Pt2Mo-type VNi2 (Immm), (100) surface, 6.2 Å film by GGA-PBEsol → average nearest-neighbor distance 2.388 Å, film thickness t from the outermost nuclear positions 4.817 Å, minimum distance between any two atoms 2.349 Å
TaS2, ultrathin sheet by GGA-PBE → work function 5.11 eV
Mg2SnZnO4 (P4/mmm) by MACE-MPA-0 (machine-learned potential) → compression modulus 138 GPa
GaAl (Cm) by MACE-MPA-0 (machine-learned potential) → E_f 0.02 eV/atom
TiSSe, iron on the titanium site in a sheet, Fe doping level: 14.3% by GGA-PBEsol → net magnetic moment of the simulation cell (spin only) 2 μ_B, largest atomic spin magnetic moment 1.375 μ_B
B27 TiSi by GGA-PBEsol → a 6.463 Å, unit cell dimension b 3.624 Å, c-axis length 4.968 Å; vs experiment: a = 6.55, b = 3.64, c = 4.99 Å (published cell of synthetic TiSi, on the paper's own axes)
Cs2Se (Pnma), neutral Se interstitial, 24-atom cell by GGA-PBEsol → calculated largest Eg near the Fermi energy 1.961 eV, calculated ε(lowest unoccupied) − ε(highest occupied) 1.961 eV
Ta2Mo3 (Fmmm) by MACE-MPA-0 (machine-learned potential) → cell volume per atom 16.7 Å³/atom